monoclinic ZrV2O6 [Cm]; r²SCAN+U; computed least direct gap 1.24 eV; computed band gap with spin-orbit coupling 1.19 eV
orthorhombic Cs2AgVS4 [Fddd]; r²SCAN+rVV10; volume 30.3 Å³ per atom [measured: volume 30.87 Å³/atom (diffraction)]